First-principles data

PBE run on HfZrGe2O8 (I-4) finished: computed widest gap near the Fermi level = 3.831 eV, computed gap between filled and empty levels = 3.831 eV
r²SCAN run on Na2Ag2SeTe (P4mm), As substituting for Se, 1 in 4 finished: computed widest gap near the Fermi level = 0.487 eV, computed gap between filled and empty levels = 0.000 eV
PBEsol+D3(BJ)-ATM run on c-BN, zinc-on-boron substitution, site fraction 1/27 finished: computed widest gap near the Fermi level = 3.800 eV, computed gap between filled and empty levels = 0.000 eV; vs expt.: undoped BN (cubic, F-43m): band gap 6.4 eV
PBEsol run on hafnium niobium nitride (HfNb₈N₉) (Imm2), short dopant–dopant distance finished: computed widest gap near the Fermi level = 0.278 eV, computed gap between filled and empty levels = 0.000 eV
HSE06@PBE run on ordered MgPbS₀.₅Se₁.₅ (P1) finished: computed widest gap near the Fermi level = 1.313 eV, computed gap between filled and empty levels = 1.313 eV
PBEsol run on tetragonal SrHfO₃, bismuth-on-strontium substitution, site fraction 1/8 finished: computed widest gap near the Fermi level = 2.868 eV, computed gap between filled and empty levels = 0.000 eV; vs expt.: undoped SrHfO3 (cubic perovskite, Pm-3m): band gap 6.1 eV
r²SCAN run on barium calcium sulfide (BaCa₂S₃) (P3̄m1) finished: computed widest gap near the Fermi level = 2.420 eV, computed gap between filled and empty levels = 2.420 eV
r2SCAN+D3(BJ) run on ordered WS₀.₂₅Se₁.₇₅ (Pm) finished: computed widest gap near the Fermi level = 1.084 eV, computed gap between filled and empty levels = 1.084 eV
PBE run on wurtzite MgTe, neutral oxygen interstitial defect, 36-atom supercell finished: computed widest gap near the Fermi level = 1.756 eV, computed gap between filled and empty levels = 1.756 eV; vs expt.: undoped MgTe (β, wurtzite, P63mc): band gap 3.49 eV (direct)
PBEsol+D3(BJ) run on 8H-ZnS finished: computed widest gap near the Fermi level = 2.034 eV, computed gap between filled and empty levels = 2.034 eV; vs expt.: band gap 3.83 eV (8H)
HSE06 run on Ga3AlP3As (P3m1) finished: computed widest gap near the Fermi level = 1.938 eV, computed gap between filled and empty levels = 1.938 eV
PBEsol0 run on beryllium bromide (BeBr₂) (P3₁21), neutral bromine self-interstitial, 27-atom supercell finished: computed widest gap near the Fermi level = 3.534 eV, computed gap between filled and empty levels = 2.428 eV, net spin moment of the cell = 1 μB, largest spin moment on one atom = 0.366 μB
HSE06 run on Al2O3 (R3m), Ge substituting for Al (5-fold site), 1 in 14 finished: computed widest gap near the Fermi level = 3.449 eV, computed gap between filled and empty levels = 0.693 eV, largest spin moment on one atom = 0.304 μB; vs expt.: undoped Al2O3 (α, R-3c): band gap 8.8 eV (direct)
LDA run on tetragonal ZrOS (P4/nmm), Lu substituting for Zr, 1 in 8 finished: computed widest gap near the Fermi level = 0.946 eV, computed gap between filled and empty levels = 0.000 eV
r2SCAN0 run on ordered AlP₀.₂₅As₀.₇₅ (R3m), oxygen-on-phosphorus substitution, site fraction 1/4 finished: computed widest gap near the Fermi level = 0.439 eV, computed gap between filled and empty levels = 0.000 eV
HSE03 run on ordered Ge₁.₅Si₁.₅N₄ (Pm) finished: computed widest gap near the Fermi level = 4.688 eV, computed gap between filled and empty levels = 4.688 eV
LAK run on ordered Ge₀.₂₅Si₀.₇₅O₂ (C2), aluminum-on-silicon substitution (site 1 of 2), site fraction 1/6 finished: computed widest gap near the Fermi level = 5.106 eV, computed gap between filled and empty levels = 0.089 eV
HSE06@PBE run on ordered Ge₀.₅Si₀.₅O₂ (Cmmm) finished: computed widest gap near the Fermi level = 4.640 eV, computed gap between filled and empty levels = 4.640 eV
PBEsol+D3(BJ) run on ordered InGa₀.₅Al₀.₅O₃ (P6̄m2) finished: computed widest gap near the Fermi level = 1.820 eV, computed gap between filled and empty levels = 1.820 eV
HSE06 run on B4 MgSe, neutral vacancy on the selenium sublattice, 36-atom supercell finished: computed widest gap near the Fermi level = 2.736 eV, computed gap between filled and empty levels = 2.736 eV; vs expt.: undoped MgSe (zincblende, F-43m): band gap 4.0 eV
optB88-vdW run on WSSe (P3̄m1), arsenic-on-sulfur substitution, site fraction 1/8 finished: computed widest gap near the Fermi level = 0.406 eV, computed gap between filled and empty levels = 0.000 eV; vs expt.: WSSe (P3m1): optical gap 1.89 eV (film, 1 layer, 4 K, reflectance contrast and photoluminescence)
PBEsol run on indium gallium aluminum nitride (InGa₂Al₃N₆) (P3m1), iron-on-gallium substitution (site 1 of 2), site fraction 1/6 finished: computed widest gap near the Fermi level = 0.402 eV, computed gap between filled and empty levels = 0.402 eV
HSE06@PBE run on CuPt-ordered Ga2PAs (R3m), Sb substituting for As, 1 in 7 finished: computed widest gap near the Fermi level = 1.523 eV, computed gap between filled and empty levels = 1.523 eV; vs expt.: undoped Ga2PAs (alloy, F-43m): band gap 2.0 eV (300 K)
mBJ run on yttrium scandium gallium nitride (YScGaN₃) (P3m1) finished: computed widest gap near the Fermi level = 1.771 eV, computed gap between filled and empty levels = 1.771 eV